crystal, symmetry, system, functional, calculated bandgap [eV], experiment
zinc-blende SiGe, F-43m, "(110) surface, 7.8 Å film, hydrogen-capped", HSE06@PBE, 1.85, "Si0.5Ge0.5 (alloy, amorphous): optical gap = 1.43 eV (film, hydrogenated a-Si,Ge:H, about 50 at.% Ge, magnetron sputtered, Tauc plot)"
GaInS2, "P-3m1, No. 164", "2D slab, 1 monolayer", PBE+D3, 1.99, -
Ag2CuI4Na, "P-42m, No. 111", -, r2SCAN meta-GGA, 1.84, -
InBr3, C2/m, -, DFT (PBE), 2.49, -
Ca2IN, "R-3m, No. 166", -, HSE06@PBE, 3.50, -
InGaAsBi, R3m, "(11-20) surface, 6.6 Å film", r2SCAN meta-GGA, 0.26, -
CrPtSe4, -, sheet, HSE06 hybrid DFT, 0.00, -
wurtzite GaP, "P6_3mc, No. 186", "(10-10) face, t_film = 10.0 Å", HSE06@PBE, 2.11, "GaP (P63mc): band gap = 2.19 eV (nanostructure, film, 10 K, photoluminescence excitation)"
LiNbO3, C2/c, "(001) surface, 4.9 Å film", r2SCAN+D3(BJ)-ATM, 3.43, bulk LiNbO3 (R3c): band gap = 4.0 eV (approximate value)
Ge2HfO16SiSn4, "Fmmm, No. 69", -, HSE06@PBE, 3.23, -
MnTe2Zr6, "P-62m, No. 189", -, HSE06 hybrid DFT, 0.00, -
B2BrLaO4, "P-1, No. 2", -, HSE06@PBE, 6.01, -
Al2AsInP2, "Imm2, No. 44", -, PBE0@PBE, 2.54, -
alpha-GeSe, "Pnma, No. 62", -, PBE0@PBE, 1.87, "band gap = 1.0 eV (single crystal, optical absorption)"
IrPt, "Pmmn, No. 59", "(010) face, t_film = 9.6 Å", r2SCAN meta-GGA, 0.00, -
antifluorite Na2S, "Fm-3m, No. 225", "(110) face, t_film = 7.0 Å", GLLB-SC, 5.83, -
InLa2Ni2, "P4/mbm, No. 127", "(100) face, t_film = 7.5 Å", vdW-DF, 0.00, "bulk InLa2Ni2 (P4/mbm): band gap = 0 eV (a metal, no gap)"
Ge6Hf3Ni7Zr, "R-3m, No. 166", -, DFT (PBEsol), 0.00, -
As3In5Sb2, "I-4m2, No. 119", "(100) face, t_film = 8.9 Å", DFT (PBEsol), 0.61, "InAs0.6Sb0.4 (random alloy without CuPt ordering, F-43m): band gap = 0.12 eV (film, 13 K, photoluminescence)"
C5GeSi4, "I-4m2, No. 119", -, HSE06@PBE, 2.28, -
AlCdGa3O8Zn, "R3m, No. 160", -, PBE0@PBE, 4.64, -
Cs2ZrF6, P-3m1, -, HSE06 hybrid DFT, 9.34, -
Al3AsP2, "P3m1, No. 156", "(11-20) face, t_film = 9.8 Å", HSE06@PBE, 1.56, -
TiSi, Cmmm, "(010) surface, 8.3 Å film", LDA (VWN), 0.00, "bulk TiSi (Pnma): band gap = 0 eV (metallic, no gap)"